First-principles data

Experimentally, Cu2O (Pn-3m) has a volume of 12.96 Å³/atom (diffraction). According to r²SCAN, Cu2O (Cmcm) has a mean atomic volume of 13 Å³ per atom.
According to r²SCAN, Ni6GeS2 (I4mm) has a mean Bader effective charge QB of Ni of 0.18 e, a mean Bader effective charge QB of Ge of 0.21 e and a mean Bader effective charge QB of S of -0.63 e.
At the r²SCAN level, CaRh5As2 (Immm) shows a mean Ca Bader volume of 13.2 Å3, a mean Rh Bader volume of 17.4 Å3 and a mean As Bader volume of 15.3 Å3.
According to r²SCAN+rVV10, KNa2RhBr6 (R3) has a mean atomic volume of 29 Å³ per atom.